First-principles data

sodium sulfide (Na₂S) (Fm3̄m, No. 225)
functional: PET-OMat-S (machine-learned potential)
remark: without LO-TO splitting
highest phonon wavenumber at q = 0 (without LO–TO splitting): 190 cm-1

NiPtCoFe (Pmmm, No. 47)
functional: MACE-MPA-0 (machine-learned potential)
incompressibility: 206 GPa

Ti₂Hf₄SiGeO₁₆ (P4̄m2, No. 115)
functional: PET-OMat-S (machine-learned potential)
remark: without LO-TO splitting
highest phonon wavenumber at q = 0 (without LO–TO splitting): 962 cm-1

InSc₂YN₄ (I4̄m2, No. 119)
functional: PET-OMat-S (machine-learned potential)
volume per atom: 12.8 Å³ per atom

zirconium disulfide (ZrS₂) (P3̄m1, No. 164)
functional: hybrid DFT (HSE06)
calculated minimum direct band gap: 2.286 eV

chromium(III) selenide (Cr₂Se₃) (R3̄, No. 148), +0.75% uniaxial deformation along [0001]
functional: hybrid DFT (HSE06)
maximum site-projected spin moment: 3.057 μB
experiment: unstrained Cr2Se3 (R-3): ordered moment 2.6 μB (for Cr, 6.5 K, quoted from the magnetic structure study of Adachi et al.)

Ni₄Co₂FeMn (Pmm2, No. 25), -0.5% (010) biaxial strain
functional: MEAM (force field)
strain energy: 0.393 meV/atom
mean biaxial stress (tension positive): -1.129 GPa

LaMnCu2 (P4/mmm)
functional: LDA (VWN)
remark: not the ground state
net magnetic moment μ: 0.95 μB/atom